With HSE06 hybrid DFT, we obtain for Al2WO6 in P4_2/mnm, #136 a cell volume per atom of 9.6 A^3/atom.
Calculations on orthorhombic PtSi in Pnma with r2SCAN meta-GGA yield a cell volume per atom of 15.1 A^3/atom. When PtSi (Pnma) is measured, the volume is 14.95 Å³/atom (diffraction).
Calculations on ZrSnTe4 in Cmc2_1, #36 with r2SCAN+rVV10 yield a cell volume per atom of 32.1 A^3/atom.
Calculations on Ta2Be in I4/mcm with r2SCAN meta-GGA yield a cell volume per atom of 14.8 A^3/atom.
With r2SCANh, we obtain for Ag2HgGeSe3S in Cm, #8 a cell volume per atom of 25.5 A^3/atom.
Calculations on LuCu2 in I4/mmm, #139 with r2SCAN meta-GGA yield a cell volume per atom of 16.3 A^3/atom.
Calculations on CaPt6P2 in Pa-3, #205 with r2SCAN meta-GGA yield a cell volume per atom of 16.9 A^3/atom.
Calculations on Ba2Nb2O7 in P-1, #2 with r2SCAN meta-GGA yield a cell volume per atom of 17.9 A^3/atom.
With r2SCAN meta-GGA, we obtain for Sr4In3 in C2/c a cell volume per atom of 39.0 A^3/atom.
With r2SCAN+rVV10, we obtain for K5Te3 in I4/m, #87 a cell volume per atom of 37.0 A^3/atom. When it is measured, the volume is 38.71 Å³/atom (diffraction).
Calculations on Sr2La2O5 in Cmcm with r2SCAN+rVV10 yield a cell volume per atom of 17.3 A^3/atom.
With HSE06 hybrid DFT, we obtain for HgGa4P4Se in R3m, #160 a cell volume per atom of 21.8 A^3/atom.
With r2SCAN meta-GGA, we obtain for Sc5Ge4 in Cmce, #64 a cell volume per atom of 20.0 A^3/atom.
Calculations on PbSc2Te4 in C2/m, #12 with r2SCAN+rVV10 yield a cell volume per atom of 32.6 A^3/atom.
Calculations on SrThBr6 in Pmma with r2SCAN+rVV10 yield a cell volume per atom of 29.8 A^3/atom.
With r2SCAN meta-GGA, we obtain for HfTiZnN in P63mc a cell volume per atom of 14.3 A^3/atom.
With r2SCAN meta-GGA, we obtain for calcite-type ScBO3 a cell volume per atom of 10.0 A^3/atom. Experiment gives it a volume of 9.93 Å³/atom (diffraction).
Calculations on Bi6IrO12 in R-3, #148 with DFT (PBEsol) yield a cell volume per atom of 14.7 A^3/atom.
Calculations on ScInS3 in Fddd, #70 with r2SCAN+rVV10 yield a cell volume per atom of 22.0 A^3/atom.
Calculations on InSeCl in P2_1/c, #14 with HSE06+D3 yield a cell volume per atom of 25.6 A^3/atom.
With r2SCAN meta-GGA, we obtain for ScHf5N6 in C2/m, #12 a cell volume per atom of 11.5 A^3/atom.
With r2SCAN meta-GGA, we obtain for Zr3Tc2Pd in P4/mmm, #123 a cell volume per atom of 18.0 A^3/atom.
Calculations on La3CI5 in P-1, #2 with r2SCAN+rVV10 yield a cell volume per atom of 37.6 A^3/atom.
Calculations on NaCu4S4 in P-3m1, #164 with r2SCAN meta-GGA yield a cell volume per atom of 16.8 A^3/atom.